Computed values

DFT (PBEsol) run on single In adatom on monolayer h-BN, unreacted with the surface (remark: the same calculation in r2SCAN+rVV10 missed its lab check) finished: −E_ads, relative to the free atom (positive for stable adsorption) = 0.22 eV
LC-ωPBE-D3(BJ)/SMD//B3LYP-D4 run on NH3-assisted H2O2 oxidation of the Si-Si bond of the Si model cluster Si(SiH3)F2-SiH3 in aqueous solution, 3 further explicit waters, etchant at 1 mol/L, its parts already together, multistep oxidation (remark: this method missed its lab check; the change with temperature is unreliable) finished: decadic logarithm of the Eyring–Polanyi rate per bond in s⁻¹ at 80 °C with the pre-formed etchant complex at 1 mol dm⁻³ = 5.1
DFT (r2SCAN) run on Re2N in P6_3/mmc finished: cell parameter a = 2.839 Å, c = 9.809 Å [expt.: a = 2.83, c = 9.88 Å (synchrotron powder X-ray diffraction)]
DFT (r2SCAN) run on Mn at the Σ5 (210)[001] symmetric tilt grain boundary in fcc Ir, substituting for Ir, 6.05 solute atoms per nm² finished: minimum Mn-Ir distance = 2.81 Å, Bader partial charge on the Mn solute = 1.04 e, normal expansion relative to the clean grain boundary = 0.10 Å, Mn solute magnetic moment = 4.04 Bohr magnetons
RPBE-D3//r2SCAN+rVV10 run on trimethylsiloxy-functionalized α-cristobalite SiO2(101) (2.4 OSiMe3 and 2.4 OH per nm²) with adsorbed SiI4, coverage 0.61 per nm², intact (remark: not checked against measurements; distant slab atoms move, so it may depend on the cell's size; one of several forms of this termination) finished: adsorption energy (negative if bound) = -0.50 eV
hybrid DFT (HSE06) run on an N dangling bond (backed by three Ga) near the interface of SiO2 on GaN(1-100), 0.9 Å into the GaN from interface 2 (remark: one site in one model; this method missed its lab check) finished: isotropic hyperfine coupling constant A_iso of the 14N nucleus with the most spin density, charge state 0 = 35.2 MHz
r2SCAN-D4//ωB97X-D3(BJ) run on electron-impact fragmentation of OsOF4 gas into the cation OsOF3⁺ and the atomic anion F⁻ (remark: not checked against measurements) finished: 0 K thermochemical limit for the reaction = 10.87 eV
r2SCAN-D4//ωB97X-D3(BJ) run on the gas-phase oxidative addition Ru(C2H5)Cp(CO) + CH4 → RuH(C2H5)(CH3)Cp(CO) (remark: the same calculation in ωB97M-V missed its lab check on transition metals' reaction enthalpies) finished: reaction enthalpy ΔHr (298 K) = 49.9 kJ/mol